Crystal	Space group	Case	experiment	Method	Result
wurtzite CdS	P63mc, No. 186	(0001) in-plane biaxial strain of +2%, no out-of-plane cell relaxation	unstrained CdS (greenockite, P63mc): band gap = 2.4 eV	LDA	calculated band gap 0.85 eV
BiSbTe3	-	isolated sheet, -3% in-plane biaxial strain	-	HSE06@PBE	calculated minimum vertical band gap 1.499 eV
tetragonal ordered W0.5Mo0.5O3	P4/mmm, No. 123	-	-	GGA-PBE	volume per atom 14.0 Å³ per atom
trigonal LaLuAl2O6	P-3m1, No. 164	-	-	r²SCAN	volume per atom 12.4 Å³ per atom
AuSiAs	F-43m	on the lattice of NiSiAs	-	GGA-PBEsol	lowest zone-centre optic mode frequency (negative when imaginary) 245.2 1/cm
ZrGe2SiO8	Imm2	at 4 GPa	-	PET-OMat-S (machine-learned potential)	volume per atom 10.0 Å³ per atom
CsCl-type IrAl	-	-	-	GGA-PBE	⟨vF⟩ 3.803 10⁵ m/s; c44 126.7 GPa
hexagonal ThSi	P63/mmc, No. 194	-1.5% axial strain in the [0001] direction	-	PET-OMat-S (machine-learned potential)	lowest zone-centre optic mode frequency (negative when imaginary) 59.16 1/cm
rhombohedral ordered Ge0.5Si0.5C	R3m, No. 160	-	-	GGA-PBE	lowest zone-centre optic mode frequency (negative when imaginary) 168.4 1/cm
hexagonal CuS	-	-	-	WC	DOS within ~0.4 eV of EF 0.295 states/eV per atom
NiAs-type SnCu	-	-	volume = 19.33 Å³/atom (diffraction)	GGA-PBE	volume per atom 19.4 Å³ per atom
SnSSe	-	isolated sheet	-	GGA-PBE	calculated band gap 0.96 eV
rhombohedral La2NiZnO6	R-3, No. 148	-	-	GGA-PBEsol	volume per atom 11.4 Å³ per atom
cubic Li4Zn4AsP3	P-43m, No. 215	-	-	GGA-PBE	volume per atom 16.3 Å³ per atom
rhombohedral AgCu2Al2	R3m, No. 160	-	-	EAM (force field)	arithmetic mean of the Voigt and Reuss shear moduli 34.80 GPa; polycrystalline Young's modulus (Hill) 94.69 GPa; c11 174.1 GPa; c12 90.56 GPa; c13 79.38 GPa; c33 172.4 GPa
cubic LiAg2Ga	Fm-3m, No. 225	-	-	GGA-PBE	lowest zone-centre optic mode frequency (negative when imaginary) 92.74 1/cm
PtCu2Ga2	R3m	-	-	PET-OMat-S (machine-learned potential)	c44 28.18 GPa; Poisson's ratio (Voigt–Reuss–Hill average) 0.400; longitudinal sound velocity vl (polycrystalline) 3.753 km s⁻¹; vt (polycrystal) 1.534 km s⁻¹; θD from elastic constants 212.4 K
tetragonal ordered Si0.5Sn0.5	I-4m2, No. 119	-	-	GFN1-xTB (tight binding)	volume per atom 18.9 Å³ per atom
orthorhombic InGaAlP3	Imm2, No. 44	(001) plane strained biaxially by +1.5%	-	PBE+D3(BJ)	hole effective mass mh* harmonically averaged over directions 0.231 m_e
tetragonal CdSnO2	P4/nmm, No. 129	-	-	LDA	average electron effective mass 0.59 m_e
ordered Bi2S1.5Te1.5	-	isolated sheet, +0.8% in-plane biaxial strain	-	PBE+D3(BJ)	average electron effective mass 0.14 m_e
cubic TiS	F-43m, No. 216	-	-	GGA-PBEsol	DOS within ~0.2 eV of EF 1.384 states/eV per atom; ⟨vF⟩ 2.528 10⁵ m/s; electron spin polarization in an energy window around EF 38.14 %; highest spin moment of any atom 0.483 μ_B
CsNaCl2	R-3m	+1.5% biaxial strain in the (0001) plane	-	GGA-PBE	volume per atom 33.0 Å³ per atom
cubic perovskite KMgH3	-	(001) plane strained biaxially by +1.5%	-	SevenNet-l3i5 (machine-learned potential)	E_strained − E_unstrained 1.226 meV per atom; avg. in-plane stress (+ = tension) 0.987 GPa